O1 Se1 Tl1 Y1 (Pmm2) by PET-MAD-S 1.6 (machine-learned potential) (remark: doubtful: it relaxed to a cell whose proportions differ from the given one's by over 8%) -> volume 28.5 Å³ per atom
Zn3SO2 (Cmc21) by PET-OMat-S (machine-learned potential) -> volume 14.6 Å³ per atom
BiCoO₃ (bismuth cobaltite) (P4mm), at 6 GPa by GGA-PBEsol -> volume 10.7 Å³ per atom
intermetallic RuFeNiAl (F4̄3m) by GGA-PBE -> volume 12.7 Å³ per atom
intermetallic SnPb₇ (Pmm2) by DFT-LDA -> volume 36.6 Å³ per atom
niobium molybdenum sulfide (NbMoS₃) (P2₁/m) by GGA-PBE -> volume 17.3 Å³ per atom
MoWN2 (P-6m2), P-6m2 order with 25% unlike pairs by SevenNet-l3i5 (machine-learned potential) -> volume 10.4 Å³ per atom
NbO₂ (niobium dioxide) (I4₁/amd), uniaxial strain ε = -1% along [110] by GGA-PBEsol -> volume 11.6 Å³ per atom [experimental value: unstrained NbO2 (I41/a): volume = 11.72 Å³/atom (diffraction)]